Calculated properties

Task: estimate the PBE result for orthorhombic ordered Hf0.5Zr0.5O2 (Cmmm, #65).
Answer: calculated direct band gap 3.646 eV

Task: estimate the HSE06@PBE result for a 2D sheet of monoclinic ordered Hf0.5Zr0.5Se2 (P2/c, #13) (2 layers).
Answer: calculated direct band gap 1.336 eV

Task: estimate the LDA result for a 2D sheet of trigonal WSeTe (P-3m1, #164) (1 layer).
Answer: calculated direct band gap 1.381 eV

Experimentally, HInO2 (Pmn21) has an optical gap of 3.7 eV (at an unstated temperature, by diffuse reflectance, on a powder).
Task: estimate the HSE06@PBE result for HInO2 (Pmn21).
Answer: calculated direct band gap 3.209 eV